We ran PBE+U on Rb4MgNi3F12 in Cmmm and found that its volume is 14.1 Å³/atom. We ran LDA on NiPtF6 in R-3, #148 (-0.75% isotropic strain within the (0001) plane) and found that its lattice constant a is 4.732 Å, its lattice constant c is 13.55 Å, its density is 6.972 g/cm³, its mean distance to the nearest neighbour is 1.927 Å, its shortest distance from Ni to its first shell of neighbours is 1.925 Å and its longest distance from Ni to its first shell of neighbours is 1.925 Å. As measured, unstrained NiPtF6 (LiSbF6 type, R-3) has a density of 6.35 g/cm³ (powder). As measured, unstrained NiPtF6 (R-3) has a = 5.005 Å (X-ray diffraction). We ran PBE on Ga2AlPAs2 in P3m1, #156 (-1% isotropic strain within the (0001) plane) (remark: doubtful) and found that its mean electronic relative permittivity is 11.29. We ran PBEsol on ThGa2 in I41/amd, #141 (+0.8% isotropic strain within the (001) plane) and found that its energy relative to the unstrained cell is 1.616 meV/atom and its mean in-plane stress, positive in tension is 1.475 GPa. We ran PET-OMat-S (machine-learned potential) on CeLaOs4 in F-43m, #216 and found that its formation energy is -0.15 eV/atom. We ran PBEsol on MnCoNi6 in R-3m, #166 (at 4 GPa) and found that its volume is 10.5 Å³/atom. We ran RPBE on CsAu3Se2 in P-3m1, #164 (remark: without LO-TO splitting) and found that its highest zone-center phonon frequency is 232 cm-1. We ran r2SCAN+D3(BJ) on Bi3SbSTe5 in P1 and found that its hole mass (harmonic mean over directions) is 0.140 m_e.